Calculated properties

With DFT (PBEsol), we obtain for orthorhombic HfTi₂SiO₈ (Pmmm, orthorhombic) a volume per atom of 10.3 A^3/atom.

Calculations on gamma-TaNO (uniaxial strain ε = -1.5% along [010]) with DFT (PBEsol) yield a computed band gap of 2.22 eV. Experimentally, unstrained TaNO (C2/m) has a band gap of 2.03 eV (powder, optical).

Calculations on tetragonal NiMnSb (I4̄m2, tetragonal) (with the lattice vectors of CuMnSb) with DFT (PBEsol) yield an electronic DOS in a window of about ±0.4 eV centered on the Fermi energy of 0.565 states/eV per atom and a largest local magnetic moment (spin contribution) of 3.743 Bohr magnetons. As measured, unstrained NiMnSb (half-Heusler, F-43m) has an ordered moment of 3.85 μB (for Mn, spin moment only, XMCD sum rules).

With DFT (PBE), we obtain for monoclinic Cu₂P₂O₇ (C2, monoclinic) (with the lattice vectors of Cu₂V₂O₇) a computed band gap of 0.34 eV.

With r2SCAN meta-GGA, we obtain for tetragonal ZrVN₂ (P4/mmm, tetragonal) (remark: doubtful) a spin polarization ratio near the Fermi energy of 47.79 % and a largest local magnetic moment (spin contribution) of 1.795 Bohr magnetons.

Calculations on monoclinic NbPtS₄ (P2/m, monoclinic) with PBE+D3(BJ) yield a volume per atom of 18.8 A^3/atom.

With DFT (PBE), we obtain for LiLaBi2 (P4/nmm) (-1.5% uniaxial strain along [110]) a computed band gap of 0.00 eV.

With PBE+rVV10L, we obtain for TaNbN2 (P-6m2) (+1.8% shear strain between [1-100] and [0001]) an electronic DOS in a window of about ±0.2 eV centered on the Fermi energy of 0.193 states/eV per atom, a Fermi-surface average of vF of 4.329 10⁵ m/s, an elastic strain energy of 2.206 meV/atom and a τ_shear of 3.687 GPa.

Calculations on B2 PdAl (Pm3̄m, cubic) ((110) plane strained biaxially by -1%) with MACE-MPA-0 (machine-learned potential) yield a softest optical mode frequency at q = 0 (negative if unstable) of 206.1 cm⁻¹.

Calculations on hexagonal WMoN₂Br₂ (P6̄m2, hexagonal) (20 GPa) with PBE+D3(BJ) yield a ΔV/V of -12.32 %.

Calculations on tetragonal SnWO₅ (I4mm, tetragonal) (6 GPa) with DFT (PBEsol) yield a computed Eg (direct) of 2.507 eV.

Calculations on orthorhombic Ge₃Si₃C₂ (Pmm2, orthorhombic) ((001) plane strained biaxially by +1.2%) with DFT (PBEsol) yield an electronic DOS in a window of about ±0.4 eV centered on the Fermi energy of 0.154 states/eV per atom and a mean in-plane stress (negative in compression) of 2.209 GPa.

Calculations on monoclinic SiGeO₄ (P2₁, monoclinic) ((001) plane strained biaxially by +3%) with CHGNet 0.3.0 (machine-learned potential) yield a volume per atom of 16.7 A^3/atom.

Calculations on Cu2TlTe2 (I4/mmm) (at 1 GPa) with DFT (PBE) yield a computed band gap of 0.00 eV.

With DFT (PBEsol), we obtain for Hg2SeTe (P4/mmm) a heat of formation of -0.07 eV per atom.

Calculations on Eu3Au7B2 (P63/mmc) with PBE+U yield a largest local magnetic moment (spin contribution) of 6.760 Bohr magnetons.

Calculations on hexagonal FeNbS₄ (P6̄m2, hexagonal) with r2SCAN meta-GGA yield a net magnetization of 0.45 Bohr magnetons per atom.

Calculations on tetragonal MgCuAsBr (P4/mmm, tetragonal) with DFT (PBE) yield a unit cell dimension a of 3.906 Å, a cell parameter along the c axis of 5.278 Å, a mass density of 5.004 g/cm^3 and an avg. NN distance rNN of 2.639 Å.

With PET-OMAD-S (machine-learned potential), we obtain for orthorhombic Nb₃VCN₃ (Pmm2, orthorhombic) (uniaxial strain ε = -2% along [010]) an elastic strain energy of 7.324 meV/atom and an axial stress under uniaxial loading (tensile positive) of -11.98 GPa.

With GFN1-xTB (tight binding), we obtain for wurtzite SiC (remark: without LO-TO splitting) a top zone-centre optical mode of 712 cm⁻¹. Measurements on SiC (3C (zinc blende), F-43m) find a highest zone-centre phonon of 797.5 cm⁻¹ (292 K, FTIR reflectance).

With DFT (PBEsol), we obtain for tetragonal AgInSe₂ (P4/nmm, tetragonal) a volume per atom of 21.9 A^3/atom. As measured, AgInSe2 (I-42d) has a volume of 27.00 Å³/atom (diffraction).

With r²SCAN+D3(BJ), we obtain for orthorhombic SiSe₂ ((100) plane strained biaxially by -0.5%) a CBM effective mass of 0.67 m_e.

With DFT (PBEsol), we obtain for half-Heusler NbCoSb (F4̄3m, cubic) ((001) plane strained biaxially by +1.6%) a mass density of 8.681 g/cm^3, an avg. NN distance rNN of 2.572 Å, a smallest first-neighbour distance of cobalt of 2.572 Å, a longest Co bond length in the first coordination shell of 2.572 Å and a strain component in the direction normal to (001) of -1.207 %. When unstrained NbCoSb (half-Heusler, F-43m) is measured, the density is 8.853 g/cm³ (polycrystal, from lattice constant, hot pressed at 1000 C, X-ray density).

Calculations on alpha-PbF₂ (Pnma, orthorhombic) (ε_biax = +3.6% in the (001) plane, all other strains zero) with PET-OMAD-S (machine-learned potential) yield an elastic strain energy of 11.92 meV/atom and a mean in-plane stress (negative in compression) of 3.073 GPa.

Calculations on trigonal CdHgZn₂S₄ (P3m1, trigonal) ((0001) plane strained biaxially by +2.4%) with DFT (PBEsol) yield a softest optical mode frequency at q = 0 (negative if unstable) of 27.60 cm⁻¹.

Calculations on trigonal GeBiSb₃Se₇ (P3m1, trigonal) with rev-vdW-DF2 (remark: doubtful: the gap is so narrow that the bands may be crossed or inverted) yield a computed Eg (direct) of 0.045 eV.

Calculations on trigonal BaSr₂Zr₃O₉ (P3̄m1, trigonal) with DFT-LDA (remark: doubtful: it includes the strain energy of another functional's geometry) yield a heat of formation of -3.62 eV per atom.

With PET-OMat-S (machine-learned potential), we obtain for orthorhombic Ta₂VC₃ (Immm, orthorhombic) (ε_biax = +1.5% in the (100) plane, all other strains zero) an elastic strain energy of 10.19 meV/atom and a mean in-plane stress (negative in compression) of 9.856 GPa.

With DFT-LDA, we obtain for In7AlN8 (Pm) (+1% biaxial strain in the (001) plane, other dimensions held) a computed band gap of 0.00 eV.

With DFT (PBEsol), we obtain for orthorhombic Ga₂B₂N₃P (Amm2, orthorhombic) a CBM effective mass of 0.25 m_e.

With DFT (PBEsol), we obtain for monoclinic GeBiSbTe₄ (C2/m, monoclinic) a smallest first-neighbour distance of antimony of 3.009 Å and a longest Sb bond length in the first coordination shell of 3.256 Å.

Calculations on trigonal TiSn₂S₂Se₄ (P3m1, trigonal) (uniaxial strain ε = -2% along [112̄0]) with DFT-LDA yield an elastic strain energy of 3.374 meV/atom and an axial stress under uniaxial loading (tensile positive) of -2.394 GPa.